DFT results

[HSE06+D3] monoclinic BiSeBr (No. 11), applied [010]–[100] shear of +1.12% (remark: without LO-TO splitting): highest Γ-point phonon frequency = 185 cm^-1 [experiment: BiSeBr (Pnma): highest zone-centre phonon = 180 cm⁻¹ (film, Raman)]
[LDA (VWN)] tetragonal LaSc2Al3 (No. 123): density of electronic states g(E) within roughly 0.2 eV on either side of the Fermi level = 0.542 states/eV per atom
[PET-OMat-S (machine-learned potential)] orthorhombic BeCd2O3 (No. 44): G_Hill = 35.39 GPa, Hill Young's modulus E_H = 95.99 GPa, polycrystalline Poisson's ratio ν (Hill average) = 0.356, aggregate compressional wave velocity V_P = 5.115 km/s, transverse sound velocity v_t of the polycrystalline aggregate = 2.417 km/s, elastic Debye temperature θ_D = 345.5 K
[OFR2] cubic NaSrAlH6 (No. 216): m_h* (harmonic average over directions) = 0.634 m_e
[GFN1-xTB (tight binding)] cubic WSe3 (No. 204), biaxially strained by -2% in the (001) plane: E_strained − E_unstrained = 12.59 meV atom⁻¹, ⟨σ_∥⟩ (tension positive) = -4.946 GPa
[DFT-r2SCAN] InAl2NAs2 (I-4m2), +3% biaxial strain in the (001) plane: softest optical mode frequency at q = 0 (negative if unstable) = 69.76 cm^-1
[DFT-r2SCAN] Li5InO4 (P2/m): calculated minimum direct band gap = 4.189 eV
[DFT-HSE06] rhombohedral ScAsO3 (No. 160): calculated VBM–CBM gap = 5.66 eV
[DFT-HSE06] monoclinic RbKSb2S4 (No. 5), (001)-plane biaxial strain: +1.6%, cell clamped out of plane: softest optical mode frequency at q = 0 (negative if unstable) = 41.72 cm^-1
[DFT-PBEsol] NaYAs2O7 (C2), -1% uniaxial strain along [100]: E_strained − E_unstrained = 0.373 meV atom⁻¹, uniaxial stress (+ tensile, − compressive) = -0.825 GPa
[DFT-PBEsol] rhombohedral ordered Si0.25Ge0.75 (No. 160), biaxially strained by -1.5% in the (0001) plane: softest optical mode frequency at q = 0 (negative if unstable) = 53.07 cm^-1
[rev-vdW-DF2] orthorhombic NbNiSi (No. 74): volume per atom = 13.1 Å³ per atom